At the HSE06+D3(BJ) level, orthorhombic SmYO2Br2 in Imma (ε_biax = -1% in the (001) plane) shows a calculated band gap of 3.24 eV.

According to r²SCAN+D3(BJ), triclinic AlZn2SbSO5 in P1 (lattice fixed to that of ScZn2SbSO5) (remark: doubtful) has a mean electronic relative permittivity of 5.210 and a long-wavelength refractive index (mean over directions) of 2.283.

According to HSE06, cubic SrHg3F8 in Pm-3m has a calculated band gap of 3.61 eV.

At the PBEsol level, B2CSe in I-42d (remark: doubtful) shows a mean electronic relative permittivity of 8.867 and a long-wavelength refractive index (mean over directions) of 2.978.

According to TM, rhombohedral NaRb2TlF6 in R-3 (ε_biax = -2.25% in the (0001) plane) has a volume of 16.5 Å³/atom.

At the r2SCAN level, monoclinic HgIn2PbBr4 in C2/m shows a formation energy of -0.86 eV/atom.

At the r2SCAN level, cubic Li3Tl in Fm-3m (pressurized to 4.5 GPa) shows a volume of 16.0 Å³/atom. Experimentally, Li3Tl (Fm-3m) at ambient pressure has a volume of 18.55 Å³/atom (diffraction).

At the PBEsol level, orthorhombic ordered Hf1.5ZrTi0.5Sn in Fmmm shows a longitudinal speed of sound in a polycrystal of 4.100 km/s, a transverse speed of sound in a polycrystal of 2.018 km/s and an elastic Debye temperature of 246.2 K.

According to r2SCAN, monoclinic Sr4HfPbO8 in P2/m (+6.75% shear, axes [001] and [010]) (remark: without LO-TO splitting) has a highest zone-center phonon of 631 cm-1.

At the r2SCAN level, monoclinic PtAu2 in C2/m (ε_[100] = +1.2%, uniaxial) shows a density of states within about 0.2 eV of the Fermi level of 0.452 states/eV per atom, an energy relative to the unstrained cell of 0.327 meV/atom and a uniaxial stress, positive in tension of 0.711 GPa.

According to HSE06, orthorhombic TaPt in Pmma (remark: doubtful: it includes the strain energy of another functional's geometry) has a formation energy of -0.74 eV/atom.

At the PET-OMat-S (machine-learned potential) level, rhombohedral ordered In0.5Al2.5N2P in R3 shows a shear modulus (Hill average) of 50.63 GPa, a Young's modulus (Hill average) of 131.4 GPa, an elastic constant C11 of 209.9 GPa, an elastic constant C12 of 83.56 GPa, an elastic constant C13 of 51.97 GPa and an elastic constant C33 of 187.7 GPa.